| Formula | Space group | System | Theory | Remark | Result | experimental value |
|---|---|---|---|---|---|---|
| Bi2MnS4 | C2/m | - | r²SCAN+rVV10 | - | atomic volume 23.3 Å³/atom | - |
| BaCu2O2 | I41/amd | - | full matrix elements in PBEsol, on HSE06's bands | - | mobility of electrons from a full-matrix-element calculation 59 cm²/(V s); hole mobility calculated with full matrix elements 6 cm²/(V s) | - |
| Sn4As3 | I-43d | - | r²SCAN+rVV10 | - | atomic volume 24.3 Å³/atom | Sn4As3 (R-3m): volume 24.76 Å³/atom (diffraction) |
| ordered Mg0.25Hg0.25Zn0.5S | I-4 | wavelength: 355, thickness: 2000, diameter: 50, bias: 3, gap: HSE06, bands: semilocal | HSE06, with r²SCAN's spin-orbit correction | - | calculated bandgap of the photodiode absorber 2.59 eV | - |
| ordered GeSe0.75S0.25 | P-1 | temperature: 300, mass of: S, mass: 79.0 | Boltzmann equation in r²SCAN+D4, with S's mass set to 79 | - | share of κ_lat due to interband phonon tunnelling at room temperature (r2SCAN, Boltzmann equation, mass substitution on one element) 4.00 %; 4-phonon to total scattering rate ratio τ_4ph⁻¹/τ_tot⁻¹ for heat-carrying modes with one element's mass rescaled (phonon BTE, r2SCAN, 300 K) 11.0 %; phonon mean free path at 50% cumulative lattice thermal conductivity at room temperature (BTE, r2SCAN, one element's mass changed) 27.6 nm; κph,a (300 K, r2SCAN BTE, modified mass for one atomic species) 4.96 W m-1 K-1; b-direction κph at room temperature from the Peierls–Boltzmann equation at the r²SCAN level, with one element assigned a different atomic mass 5.15 W m-1 K-1; c-axis lattice thermal conductivity at room temperature from the Boltzmann transport equation in r2SCAN with the atomic mass of one element altered 2.01 W m-1 K-1 | - |
| (100) InCuBaF7 surface | C2/c | - | DFT-r2SCAN | perhaps lowered by a distortion | surface energy σ 0.55 J m⁻² | - |
| YBiSe2 | R-3m | - | r²SCAN+rVV10 | - | atomic volume 30.8 Å³/atom | - |
| (11-21) ordered Mg0.2Zn0.8Te surface | P3m1 | - | DFT-r2SCAN | - | surface energy σ 0.33 J m⁻² | - |
| (11-22) NiNaIO6 surface | P312 | NSP calculation | DFT-r2SCAN | - | surface energy σ 0.75 J m⁻² | - |
| (111) Au2PdY surface | P4/mmm | - | DFT-r2SCAN | - | vacuum work function 4.05 eV | - |
| (103) Mn3Ta5 surface | P4/mmm | NSP calculation | DFT-r2SCAN | - | vacuum work function 4.51 eV | - |
| (110) Mg2Si surface | Fm-3m | - | DFT-r2SCAN | - | surface energy σ 0.86 J m⁻² | - |
| Ba3TaP3O | Pnma | - | r²SCAN+rVV10 | - | lattice thermal conductivity along the most conductive direction at room temperature (BTE, r2SCAN) 2.73 W m-1 K-1 | - |
| α-LiSiON | - | - | r²SCAN with the gap of HSE06, with independent particles | - | largest principal refractive index at 532 nm 1.81 | - |
| ordered Sr0.25Ca0.75O | Pm-3m | - | DFT-HSE06 | the crystal is unstable | energy released on reaction with ice 1.04 eV per molecule | - |
| ordered NiIn0.2Al0.8 | P4/mmm | - | DFT-r2SCAN | - | ΔEf -0.56 eV atom⁻¹ | - |
| SrAs2O6 | P-31m | temperature: 300 | DFT-HSE06 | - | HSE06 BTE lattice thermal conductivity κL in the best-conducting direction at room temperature 17.46 W m-1 K-1; directionally averaged lattice thermal conductivity κL of the isotopically pure crystal at room temperature from the HSE06 phonon BTE 13.94 W m-1 K-1; four-phonon scattering rate normalized to the total rate for heat-carrying phonons at room temperature (BTE at the HSE06 level) 5.0 %; phonon mean free path at which the normalized cumulative κL reaches 0.5 (BTE with HSE06, T = 300 K) 30.5 nm; lattice contribution to the a-axis thermal conductivity at room temperature (HSE06 + BTE) 17.46 W m-1 K-1; lattice thermal conductivity along the b axis at room temperature from the Boltzmann transport equation with HSE06 17.46 W m-1 K-1 | - |
| Sc4MgIn3 | Pmma | (201) surface | r²SCAN+rVV10 | - | surface energy σ 1.51 J m⁻² | - |
| ordered GeTe0.5S0.5 | Pm | - | r²SCAN+rVV10 | - | calculated Eg 0.18 eV | - |
| NaBa2O | Cmme | (010) surface | r²SCAN+rVV10 | - | surface energy σ 0.29 J m⁻² | - |
| AlGa2N3 | Imm2 | - | r²SCAN+rVV10 | - | net spin moment 0.00 μ_B/atom | - |
| Zr4N3 | C2/m | - | DFT-r2SCAN | - | calculated density 6.96 g cm⁻³; decomposition energy (negative if stable) 1 meV atom⁻¹; crystal binding energy relative to isolated atoms 7.00 eV atom⁻¹; density of states at the Fermi level 0.36 per eV per atom | - |
| pyrochlore Ru2Lu2O7 | - | - | DFT-HSE06 | - | calculated smallest direct band-gap energy Eg,dir 1.77 eV; calculated electronic band gap Eg with SOC included 1.57 eV | - |
| Cd2Ag3 | C2/m | - | DFT-r2SCAN | - | calculated Eg 0.00 eV | - |